We ran SevenNet-l3i5 (machine-learned potential) on PdNiSn2 (Pmc21) and found that its Voigt–Reuss–Hill shear modulus is 17.03 GPa, its Hill-averaged Young's modulus is 48.04 GPa, its Hill-averaged Poisson ratio is 0.410, its polycrystalline P-wave velocity is 3.511 km/s, its polycrystalline transverse sound velocity is 1.372 km/s and its Debye temperature ΘD from the average sound velocity is 175.2 K.
Experiment gives MgO (rocksalt, Fm-3m) a highest zone-centre phonon of 396.5 cm⁻¹ (single crystal, 295 K, infrared reflectance). When zinc-blende MgO is calculated with DFT (PBEsol) (remark: without LO-TO splitting), the highest optical phonon frequency at Γ is 499 cm^-1.
We ran DFT (PBE) on HfSi2N4 (Cc) (-3.6% uniaxial strain along [100], other dimensions held) and found that its calculated smallest valence-to-conduction band gap at the same k-point is 2.027 eV.
We ran PET-OMat-S (machine-learned potential) on MnFe₃ (P4/mmm) (under biaxial strain of +1% in the (100) plane) and found that its total energy per atom referenced to zero strain is 1.508 meV atom⁻¹ and its average in-plane stress (tensile positive) is 2.141 GPa.
When B₆N₅P (R32) is calculated with rev-vdW-DF2, the cell length a is 4.573 Å, the lattice parameter c is 20.47 Å, the density is 2.229 g/cm³, the mean NN distance is 1.501 Å, the d_min(B–first shell) is 1.425 Å and the largest B–ligand distance in the first coordination shell is 1.525 Å.
We ran DFT (r2SCAN) on MgHgSeTe (P3m1) and found that its volume per atom is 31.0 Å3/atom.
When SnGe3Se4 (Pm) (-1.5% biaxial strain in the (001) plane) is calculated with rev-vdW-DF2, the largest Sn–ligand distance in the first coordination shell is 2.819 Å and the relative change in the (001) interplanar spacing is 0.635 %.
When MgZnO2 (Cm) (-1% uniaxial strain along [100]) is calculated with PET-MAD-S 1.6 (machine-learned potential), the volume per atom is 11.8 Å3/atom.
When ordered Ge₀.₄Si₀.₆ (C2/m) ((001) biaxial strain, ε∥ = +2%, ε⊥ = 0) is calculated with GFN1-xTB (tight binding), the reciprocal of the direction-averaged inverse hole effective mass is 0.216 m_0, the total energy per atom referenced to zero strain is 9.853 meV atom⁻¹ and the average in-plane stress (tensile positive) is 3.241 GPa.
When Na4SiCS6 (C2) is calculated with PET-OMat-S+D3(BJ) (machine-learned potential), the volume per atom is 21.0 Å3/atom.
We ran rev-vdW-DF2 on In₂B₃N₅ (Fmm2) (under 0.5 GPa pressure) and found that its volume per atom is 11.4 Å3/atom.
We ran rSCAN on ordered In₀.₅Ga₀.₅P₀.₅Sb₀.₅ (P3m1) (under biaxial strain of -1.2% in the (0001) plane) and found that its calculated smallest valence-to-conduction band gap at the same k-point is 0.172 eV.